Simulation summary

* witherite (barium carbonate) [Pnma, no. 62]: DFT-PBE volume 15.8 A^3/atom; vs experiment: volume 15.22 Å³/atom (diffraction)
* CdPoO₃ [Pna2₁, no. 33]: Slack's formula on PBEsol's elastic constants lattice thermal conductivity at 300 K from the Slack model 1.1 W/mK
* Ca2RuO3Br [Cmcm]: r2SCAN+rVV10 magnetization M 0.00 μB/atom
* Li5Mn2NbO8 [I4/m]: DFT-r2SCAN crystal density 4.23 g/cc, formation energy with respect to competing phases 91 meV atom⁻¹, cohesive energy 5.04 eV per atom
* FeAuF6 [Fm-3m]: r2SCAN linear response, Monte Carlo Curie temperature from linear response 823 K
* YbZnSi [P6₃/mmc, no. 194]: DFT-HSE06 calculated energy gap 0.00 eV
* K₂SrP₄O₁₂ [I4̄, no. 82]: DFT-PBE calculated energy gap 5.57 eV
* CdIn₄I₆ [P4/mnc, no. 128], start: r²SCAN: G0W0 from r2SCAN minimum direct G0W0 band gap (r2SCAN starting point) 2.45 eV, direct QP gap minus fundamental QP gap (G_0W_0 from r2SCAN) 0.05 eV
* VSiB [Cmcm]: DFT-PBE formation energy with respect to competing phases 27 meV atom⁻¹
* lead manganite (PbMnO₃) [P2/c, no. 13]: r2SCAN+rVV10 volume 14.0 A^3/atom
* Ca₂I₂O₇ [C2/m, no. 12]: DFT-r2SCAN magnetization M 0.00 μB/atom
* SrCaPb [Pnma, no. 62]: mBJ calculated mBJ band gap indirectness (E_dir − E_g) 0.00 eV
* PbFe₂O₄ [P6₃22, no. 182]: r2SCAN+U crystal density 5.91 g/cc
* Ta₃Ni₃B₂P [P6̄, no. 174]: DFT-PBE formation energy per atom -0.59 eV per atom
* LaMgBi [I4/mmm, no. 139]: r2SCAN+rVV10 formation energy per atom -0.78 eV per atom
* (C₄H₄N₂)(Br₂) [Immm, no. 71]: r2SCAN+D4 formation energy per atom 0.04 eV per atom
* FePtO3(OH) [P21]: r2SCAN+U volume 9.4 A^3/atom
* YReOs [P3m1]: DFT-r2SCAN formation energy per atom -0.28 eV per atom
* Ca₃La₂Sb₃As [P6₃/mcm, no. 193]: DFT-r2SCAN crystal density 4.85 g/cc, formation energy with respect to competing phases 132 meV atom⁻¹, cohesive energy 4.04 eV per atom, electronic DOS g(E_F) 0.01 per eV per atom
* Cs₂MoI₆ [Amm2, no. 38]: r2SCAN+rVV10 volume 42.4 A^3/atom
* SnRu₂Se₂I₄ [C2/m, no. 12]: DFT-r2SCAN magnetization M 0.00 μB/atom
* ferric oxide (Fe₂O₃) [Cmc2₁, no. 36]: PBE+U calculated min. direct gap 2.60 eV; vs experiment: Fe2O3 (corundum, R-3c): smallest direct gap 2.58 eV (photoelectrochemical spectral response)
* Mn₄Pd₅Sn₄ [P4̄m2, no. 115]: DFT-r2SCAN volume 18.8 A^3/atom
* Tl2HgO2 [Cmce]: DFT-HSE06 calculated min. direct gap 1.87 eV
* NaNdS₂ [R3̄m, no. 166]: DFT-HSE06 (remark: 4f levels left out) calculated min. direct gap 3.72 eV
* manganese orthoborate (Mn₃(BO₃)₂) [R3̄, no. 148]: r2SCAN+U formation energy per atom -2.35 eV per atom
* NbMn₂ [P6₃/mmc, no. 194]: DFT-r2SCAN magnetization M 0.00 μB/atom
* TlSc₂F₇ [C2/m, no. 12]: r2SCAN+rVV10 crystal density 4.35 g/cc, formation energy with respect to competing phases 49 meV atom⁻¹, cohesive energy 5.50 eV per atom
* Lu3Ni2CuGa3 [P-62m], no spin: DFT-r2SCAN volume 16.9 A^3/atom
* Sm5MgBi3 [P63/mcm]: DFT-r2SCAN formation energy per atom -0.75 eV per atom
* Mo3Te4 [R-3]: r2SCAN+D4 crystal density 7.35 g/cc, formation energy with respect to competing phases -31 meV atom⁻¹, electronic DOS g(E_F) 0.36 per eV per atom
* CsAg2F6 [Aea2]: DFT-r2SCAN magnetization M 0.00 μB/atom